First-principles data

compound  space group  case  method  remark  result  lab value
PbCdSSe  P4/mmm  -  PET-OMat-S (machine-learned potential)  without LO-TO splitting  highest zone-center phonon 120 cm⁻¹  -
Sc₂Pb₂Te₅  Cm  -  r2SCAN+rVV10  -  electron effective mass 0.70 electron masses  -
Ga₅N₂As₃  Imm2  at 12 GPa  LDA  -  computed band gap 0.00 eV  -
ordered PdNi₃Ge₃.₅Si₀.₅  Pm  -  r²SCAN  -  volume 13.8 Å³ per atom  -
ReMo₃S₄Se₄  P-6m2  -1% biaxial strain in the (0001) plane  PBE+D3(BJ)  -  density of states within about 0.4 eV of the Fermi level 0.261 states/eV per atom; spin polarisation near the Fermi level 17.34 %; energy relative to the unstrained cell 2.670 meV/atom; mean in-plane stress, positive in tension -2.095 GPa  -
AlB2-type HfB2  P6/mmm  -  r²SCAN  -  density of states within about 0.2 eV of the Fermi level 0.096 states/eV per atom; shear modulus (Hill average) 255.6 GPa; Young's modulus (Hill average) 578.6 GPa; elastic constant C11 627.6 GPa; elastic constant C12 65.62 GPa; elastic constant C13 127.8 GPa  shear modulus = 228 GPa, Young's modulus = 497 GPa (polycrystal)
ordered Ba₀.₅Sr₀.₅TiO₃  P4/mmm  -  MS2  doubtful: it includes the strain energy of another functional's geometry  formation energy -3.36 eV per atom  -
VNbTa2Si2  Amm2  at 6 GPa  PBE  -  density of states within about 0.2 eV of the Fermi level 0.557 states/eV per atom  -
Sn₂Li₂C₃  R3m  +1.6% biaxial strain in the (0001) plane  PBEsol  -  volume 14.2 Å³ per atom  -
ε-elemental iron  -  -  PBE  doubtful; without LO-TO splitting  highest zone-center phonon 324 cm⁻¹  -
elemental silicon  C2/m  -  r2SCANh  -  computed band gap 0.83 eV  Si (α): band gap = 1.1 eV
vanadium(IV) sulfide  -  two-dimensional structure, +3% uniaxial strain in its plane, at right angles to a shortest lattice vector, other dimensions held  LDA  doubtful  energy relative to the unstrained cell 7.543 meV/atom  -
bismuth cobaltate  Pnma  -  PBE+U  -  magnetic moment 0.00 μB per atom  -
zinc-blende cadmium monosulfide  -  -  MACE-MPA-0 (machine-learned potential)  -  elastic Debye temperature 199.2 K  CdS (P63mc): Debye temperature = 216 K (calorimetric, low-temperature limit, T = 0; Mn impurity present)
CSi₅  P-6m2  +0.5% biaxial strain in the (0001) plane  revTPSS  -  density of states within about 0.4 eV of the Fermi level 0.127 states/eV per atom  -
Ba2OI2  Cmmm  -  PBE  -  electron effective mass 0.61 electron masses  -
NiAs-type molybdenum mononitride  -  +0.8% biaxial strain in the (11-20) plane  PBEsol  -  lattice constant a 2.844 Å; lattice constant c 5.691 Å; density 9.225 g/cm³; mean distance to the nearest neighbour 2.167 Å; shortest distance from N to its first shell of neighbours 2.167 Å; longest distance from N to its first shell of neighbours 2.170 Å  unstrained MoN (hexagonal): density = 9.18 g/cm³ (theoretical density)
rock-salt lithium chloride  Fm-3m  +1% biaxial strain in the (110) plane  r²SCAN  -  energy relative to the unstrained cell 0.705 meV/atom; mean in-plane stress, positive in tension 0.755 GPa  -
marcasite-type ruthenium diantimonide  Pnnm  +1% biaxial strain in the (001) plane  r²SCAN  -  longest distance from Ru to its first shell of neighbours 2.674 Å; strain normal to the (001) plane -0.510 %  -
elemental ruthenium  -  -  LDA  -  volume 13.2 Å³ per atom  volume = 13.55 Å³/atom (diffraction)
columbium  -  at 4 GPa  PBEsol  -  volume 17.1 Å³ per atom  Nb (Im-3m) at ambient pressure: volume = 18.56 Å³/atom (diffraction)
As2PI  R-3m  at 4.5 GPa  PET-OMat-S (machine-learned potential)  -  volume 21.7 Å³ per atom  -
rhombohedral potassium hexafluoroarsenate(V)  -  +3% uniaxial strain along [11-20]  PBE  -  computed band gap 4.85 eV  -
lanthanum monobismuthide  Fm-3m  on the lattice of LaSb  PBE  -  density of states within about 0.2 eV of the Fermi level 0.162 states/eV per atom; mean Fermi velocity 5.638 10⁵ m/s; shear modulus (Hill average) 28.46 GPa; Young's modulus (Hill average) 73.25 GPa; elastic constant C11 143.7 GPa; elastic constant C12 14.14 GPa  -
ScBN₂  R3m  -  PET-OMat-S (machine-learned potential)  -  lowest optical phonon at the zone centre (negative if imaginary) -112.5 cm⁻¹  -
ordered Nb₀.₅Ta₀.₅SSe  P3m1  +3% biaxial strain in the (0001) plane, other dimensions held  PBE+D3(BJ)  -  density of states within about 0.2 eV of the Fermi level 0.877 states/eV per atom; energy relative to the unstrained cell 22.69 meV/atom; mean in-plane stress, positive in tension 6.030 GPa  -
V₃Zr₂C₂N₃  I4mm  -  MACE-MPA-0 (machine-learned potential)  without LO-TO splitting  highest zone-center phonon 675 cm⁻¹  -
NiCoSi₄  P4/mmm  -2% biaxial strain in the (001) plane  PBEsol  -  strain normal to the (001) plane 2.419 %  -
copper  -  -  LDA  -  volume 10.9 Å³ per atom  volume = 11.81 Å³/atom (diffraction)
PbGeH₈  Amm2  -  LDA  -  formation energy 0.13 eV per atom  -
TaTiZrN₃  P-3m1  P-3m1 order with 0% unlike pairs  PBEsol  -  volume 10.5 Å³ per atom  -
lead(II) zirconate  P4mm  +2% biaxial strain in the (001) plane  HSE06@PBE  -  computed smallest direct gap 3.506 eV  -